{"formula": "Ca4Cu(401) surface", "sg": "C2/m", "xc": "r2SCAN meta-GGA", "surface energy per unit area [J m⁻²]": 0.51}
{"formula": "AgMg2AlSe4", "sg": "I-42m", "xc": "r2SCAN meta-GGA", "calculated density [g/cm3]": 4.07, "decomposition energy (negative if stable) [meV per atom]": -1, "E_coh [eV/atom]": 3.61}
{"formula": "Bi6NbO12", "sg": "R-3", "xc": "DFT (PBEsol)", "net spin moment [μ_B/atom]": 0.00}
{"formula": "LiLa2SbO6", "sg": "P21/c", "xc": "HSE06 hybrid DFT", "atomic volume [A^3/atom]": 12.9, "experiment": "volume = 12.81 Å³/atom (diffraction)"}